According to r2SCAN+SOC, the (100) surface of ZrTaSi in P4/nmm (9.5 Å film) has a DOS near EF (about ±0.2 eV) of 0.815 states/eV per atom.

At the rev-vdW-DF2 level, W8Ge2GaSi13 in I4mm (close pair) (remark: doubtful: it includes the strain energy of another functional's geometry) shows a pairwise interaction energy ΔE_int (positive = repulsive) of 0.137 eV.

According to HSE, the (110) face of Mg3IrAu2 in #123 (film thickness 8.8 Å) (remark: doubtful: it includes the strain energy of another functional's geometry) has an E_surf of 1.27 J/m^2.

At the HSE level, a neutral Mo vacancy in MgMoO4 in Cmcm (36-atom cell) shows a calculated widest gap in the density of states around EF of 3.546 eV, a calculated HOMO-LUMO energy gap ΔEHL of 3.546 eV, a total spin magnetic moment of the cell of 2 Bohr magnetons and a largest local magnetic moment (spin contribution) of 0.852 Bohr magnetons. As measured, MgMoO4 (C2/m) has an optical gap of 4.97 eV (the energy at which the edge's Urbach tails converge, from 100 to 500 K, by optical absorption, on a single crystal).

According to HISS, a sheet of Mo2SSe3 in Pmc21 (2 layers) (remark: doubtful) has an ionization potential (IP) of 6.19 eV.

At the r²SCAN level, a neutral platinum-on-lanthanum antisite defect in La2NiPtO6 in #12 (30 atoms per supercell) (remark: not the ground state; doubtful) shows a calculated widest gap in the density of states around EF of 0.595 eV and a calculated HOMO-LUMO energy gap ΔEHL of 0.595 eV.

According to HISS+SOC, a neutral antimony-on-aluminum antisite defect in Ga3AlPSb3 in #25 (32 atoms per supercell) has a calculated widest gap in the density of states around EF of 0.907 eV and a calculated HOMO-LUMO energy gap ΔEHL of 0.907 eV.

According to TASK, Ba2Sr7 in P-3m1 has a DOS near EF (about ±0.2 eV) of 1.318 states/eV per atom.

At the HSE level, neutral interstitial zinc in BaSrZn2 in #160 (28 atoms per supercell) shows a DOS near EF (about ±0.4 eV) of 0.791 states/eV per atom.

According to GGA-PBEsol, the (100) face of Pd4AgSn in #12 (film thickness 4.2 Å) (remark: doubtful) has a DOS near EF (about ±0.2 eV) of 0.740 states/eV per atom.

According to r²SCAN, CaY2ZrAs4 in #10 has a DOS near EF (about ±0.4 eV) of 0.138 states/eV per atom.

According to MS-PBEl, a neutral aluminum-on-arsenic antisite defect in Ga2Al2P3As in #35 (32 atoms per supercell) has a total spin magnetic moment of the cell of 2 Bohr magnetons and a largest local magnetic moment (spin contribution) of 0.162 Bohr magnetons.